Simulation summary

formula, space group, case, method, remark, result, lab value
Ru2Al3, I4/mmm, "(110) surface, 6.5 Å film", r²SCAN, -, N(E) within ~0.2 eV of E_F 0.488 states/eV per atom, -
La6AlSb2, P-62m, -, r²SCAN, -, volume 32.6 Å^3/atom, -
tetragonal Ba4PBiO(100) surface, "I4mm, tetragonal", 12.8 Å slab, GGA-PBEsol, -, calculated band gap E_g 0.00 eV, -
RbCrCl3, P-1, "neutral Cl interstitial, 30-atom cell", r²SCAN+rVV10, not the ground state, total magnetic moment per cell 23 μB; largest on-site spin moment 3.567 μB, -
Mg5ZnGa6, Immm, "(001) surface, 6.3 Å film", HSE, doubtful: it includes the strain energy of another functional's geometry, surface formation energy 0.72 J/m2, -
rhombohedral Hf2C(11-20) surface, "R-3m, rhombohedral", 8.2 Å slab, GGA-PBEsol, -, N(E) within ~0.2 eV of E_F 0.744 states/eV per atom, -
tetragonal cobalt distannide (CoSn2), "I4/mcm, tetragonal", -, BEEF-vdW, -, volume 18.8 Å^3/atom, volume = 18.42 Å³/atom (diffraction)
Ti4CuAl, P4/mmm, -, r²SCAN, -, N(E) within ~0.4 eV of E_F 0.822 states/eV per atom, -
TiP-type zirconium monophosphide, -, -, r²SCAN, -, lattice constant a 3.709 angstrom; c lattice constant 12.56 angstrom, "a = 3.677, c = 12.52 Å (β, hexagonal TiP type, X-ray powder diffraction)"
orthorhombic Zr3Pd4SbPAs2, "Fmm2, orthorhombic", -, GGA-PBEsol, -, enthalpy of formation -0.73 eV/atom, -
tetragonal FeIr4Al3, "P4/mmm, tetragonal", -, OFR2, -, N(E) within ~0.4 eV of E_F 0.489 states/eV per atom; DOS spin polarization near E_F -52.68 %; largest on-site spin moment 3.207 μB, -
cubic dinickel boride (Ni2B), "Fm-3m, cubic", "(110) slab, 8.5 Å slab", r²SCAN, -, surface formation energy 2.30 J/m2, -